Simulation summary

EAM (force field) run on orthorhombic WMoPt2 in Pmm2, orthorhombic (remark: without LO-TO splitting) finished: highest phonon wavenumber at q = 0 (without LO–TO splitting) = 166 1/cm
PBE0 run on tetragonal Cs2ThBr5I in I4mm, tetragonal, uniaxial strain ε = +0.8% along [100] (remark: without LO-TO splitting) finished: highest phonon wavenumber at q = 0 (without LO–TO splitting) = 186 1/cm
PET-OMat-S+D3(BJ) (machine-learned potential) run on MgHgTe2 in P-4m2, +0.5% biaxial strain in the (001) plane (remark: without LO-TO splitting) finished: highest phonon wavenumber at q = 0 (without LO–TO splitting) = 252 1/cm
LDA run on monoclinic SrCaO4 in C2, monoclinic (remark: without LO-TO splitting) finished: highest phonon wavenumber at q = 0 (without LO–TO splitting) = 896 1/cm
PET-OMat-S (machine-learned potential) run on tetragonal YRuPdSi2 in I-4m2, tetragonal (remark: without LO-TO splitting) finished: highest phonon wavenumber at q = 0 (without LO–TO splitting) = 432 1/cm
PBEsol run on tetragonal MgZnGa6 in P4/mmm, tetragonal (remark: without LO-TO splitting) finished: highest phonon wavenumber at q = 0 (without LO–TO splitting) = 234 1/cm
PBEsol run on SiGe in R-3m, +2% biaxial strain in the (11-20) plane (remark: without LO-TO splitting) finished: highest phonon wavenumber at q = 0 (without LO–TO splitting) = 471 1/cm [expt.: Si0.5Ge0.5 (diamond-type random alloy, Fd-3m): highest zone-centre phonon 490 cm⁻¹ (film, 300 K, Raman scattering)]
PET-OMat-S (machine-learned potential) run on chalcopyrite AgAlS2 in I-42d, tetragonal (remark: without LO-TO splitting) finished: highest phonon wavenumber at q = 0 (without LO–TO splitting) = 420 1/cm
HSE06 run on tetragonal TiAs in P4/nmm, tetragonal (remark: without LO-TO splitting) finished: highest phonon wavenumber at q = 0 (without LO–TO splitting) = 275 1/cm
HSE06 run on In2GaAlP4 in P3m1, at 6 GPa (remark: without LO-TO splitting) finished: highest phonon wavenumber at q = 0 (without LO–TO splitting) = 478 1/cm
CHGNet 0.3.0 (machine-learned potential) run on trigonal In3AlP2As2 in P3m1, trigonal, uniaxial strain ε = -1.5% along [1-100] (remark: without LO-TO splitting) finished: highest phonon wavenumber at q = 0 (without LO–TO splitting) = 251 1/cm
PBEsol run on Ta2W3Mn in R-3m, on the lattice of Ta2V3Mn (remark: without LO-TO splitting) finished: highest phonon wavenumber at q = 0 (without LO–TO splitting) = 410 1/cm